First-principles data

Formula; Space group; Case; Functional; Remark; Result; observed
monoclinic VTi2CN2; C2/m; -1% biaxial strain in the (100) plane; DFT-PBEsol; -; "density of states within about 0.4 eV of the Fermi level 0.427 states/eV per atom; energy relative to the unstrained cell 3.490 meV/atom; mean in-plane stress, positive in tension -6.152 GPa"; -
tetragonal PdCoMn2; P4/mmm; +1% uniaxial strain along [001]; DFT-PBEsol; -; net moment 2.24 μB per atom; -
hexagonal MoW3Se8; P-6m2; +1.5% uniaxial strain along [1-100], other dimensions held; rev-vdW-DF2; -; "mean distance to the nearest neighbour 2.546 Å; shortest distance from W to its first shell of neighbours 2.548 Å; longest distance from W to its first shell of neighbours 2.558 Å"; -
KTaO3; Pm-3m; +2% biaxial strain in the (001) plane; GW (G0W0@PBE); -; computed smallest direct gap 3.706 eV; unstrained KTaO3 (Pm-3m): smallest direct gap 4.15 eV (295 K, spectroscopic ellipsometry)
cinnabar mercuric telluride; P3121; -; DFT-PBEsol; -; "lattice constant a 4.516 Å; lattice constant c 10.17 Å; density 9.104 g/cm³; mean distance to the nearest neighbour 2.743 Å"; HgTe (F-43m): density 8.17 g/cm³
rhombohedral AlIn6P4As3; R3m; +1% uniaxial strain along [0001]; DFT-PBEsol; -; mean transverse strain -0.231 %; -
trigonal Cd2BaP2; P-3m1; +1% biaxial strain in the (11-20) plane; DFT-PBE; without LO-TO splitting; top optical phonon 239 cm⁻¹; unstrained Cd2BaP2 (P-3m1): highest zone-centre phonon 262 cm⁻¹ (powder, Raman)
R8 Si; R-3; +2% biaxial strain in the (0001) plane; HSE03; -; computed smallest direct gap 1.322 eV; unstrained Si (Fd-3m): smallest direct gap 3.4 eV (298 K, at Γ)
monoclinic hafnia; C2/m; -; DFT-PBEsol; -; "density 8.181 g/cm³; mean distance to the nearest neighbour 1.981 Å; lattice constant a 13.06 Å; lattice constant b 3.940 Å; lattice constant c 6.950 Å; β of the conventional cell 107.1 °"; HfO2 (phase not stated): density 10.108 g/cm³ (X-ray diffraction)
tetragonal zirconium dioxide; -; +2% biaxial strain in the (110) plane, other dimensions held; PET-OMAD-S (machine-learned potential); -; "energy relative to the unstrained cell 11.37 meV/atom; mean in-plane stress, positive in tension 7.702 GPa"; -
AuSb2; Pa-3; -; DFT-r2SCAN; -; volume 25.5 Å³ per atom; volume 24.60 Å³/atom (diffraction)
hexagonal SnRh; P63/mmc; -; WC; -; computed band gap 0.00 eV; -
tetragonal barium peroxide; -; +2% biaxial strain in the (110) plane; HSE06@PBE; -; computed band gap 3.99 eV; -
orthorhombic Zr3HfO8; Amm2; -4.5% uniaxial strain along [001], other dimensions held; DFT-PBE; -; "mean distance to the nearest neighbour 2.089 Å; shortest distance from Hf to its first shell of neighbours 2.081 Å; longest distance from Hf to its first shell of neighbours 2.082 Å"; -
SnGe3Se4; Pm; -; rev-vdW-DF2; -; energy of formation -0.30 eV per atom; -
MgZnO2; R-3m; -1.2% uniaxial strain along [0001]; DFT-PBE; -; static permittivity 17.5; -
NiFe; P4/nmm; +2% biaxial strain in the (110) plane; vdW-DF; -; net moment 1.57 μB per atom; unstrained Fe0.5Ni0.5 (alloy, Fm-3m): saturation moment per atom 1.56 μB (single crystal, 300 K, disordered, volume magnetization)
cubic titania; Fd-3m; -; DFT-PBEsol; -; bulk modulus 96 GPa; TiO2 (rutile, P42/mnm): bulk modulus 206 GPa
hexagonal ThRb2F6; P-62m; on the lattice of K2ThF6; DFT-PBEsol; -; "shear modulus (Hill average) 24.46 GPa; Young's modulus (Hill average) 65.82 GPa; elastic constant C11 98.12 GPa; elastic constant C12 62.21 GPa; elastic constant C13 42.53 GPa"; -
tetragonal CoMnVSc; P4mm; -; DFT (LDA); -; mean Fermi velocity 2.349 10⁵ m/s; -
B2 cobalt aluminide; -; -1% biaxial strain in the (001) plane; DFT-PBE; -; volume 11.5 Å³ per atom; -
tetragonal SnCdTl2Te4; I-42m; -; DFT-PBE; -; lowest optical phonon at the zone centre (negative if imaginary) 18.39 cm⁻¹; -
monoclinic V2LiNaO6; C2/c; -2% biaxial strain in the (001) plane; PET-OMat-S (machine-learned potential); -; volume 14.0 Å³ per atom; unstrained V2LiNaO6 (C2/c): volume 13.27 Å³/atom (diffraction)
In4Al2N4AsP; Cm; +2% uniaxial strain along [010]; DFT-r2SCAN; -; "energy relative to the unstrained cell 2.914 meV/atom; uniaxial stress, positive in tension 2.780 GPa"; -
hexagonal WSnSe4; P-6m2; -; DFT (LDA); -; "elastic constant C33 51.22 GPa; elastic constant C44 9.76 GPa"; -
rhombohedral Zr2Hf3N5; R-3m; at 8 GPa; DFT-r2SCAN; -; "lattice constant a 3.180 Å; lattice constant c 39.11 Å; density 11.46 g/cm³; mean distance to the nearest neighbour 2.229 Å; shortest distance from N to its first shell of neighbours 2.202 Å; longest distance from N to its first shell of neighbours 2.298 Å"; -
tetragonal VAlSe4; I-4; -1.2% biaxial strain in the (001) plane; PET-OMAD-S+D3(BJ) (machine-learned potential); -; "energy relative to the unstrained cell 0.841 meV/atom; mean in-plane stress, positive in tension -0.497 GPa"; -
CuPt-ordered AlGaAs2; -; -; PBEsol+D3; -; lowest optical phonon at the zone centre (negative if imaginary) 61.25 cm⁻¹; -
monoclinic SnSiO4; P21/c; +2% uniaxial strain along [100]; DFT-PBEsol; -; computed band gap 1.96 eV; -
orthorhombic zinc gallium selenide; Aem2; -; optB86b-vdW; doubtful: it includes the strain energy of another functional's geometry; energy relative to the I-4 order 10.96 meV/atom; -
BaSrHf2O6; P4/mmm; at 5 GPa; DFT-PBEsol; -; volume 13.7 Å³ per atom; -
tetragonal RuZrSr2O6; P4/mmm; -; DFT-PBEsol; not the ground state; volume 13.1 Å³ per atom; -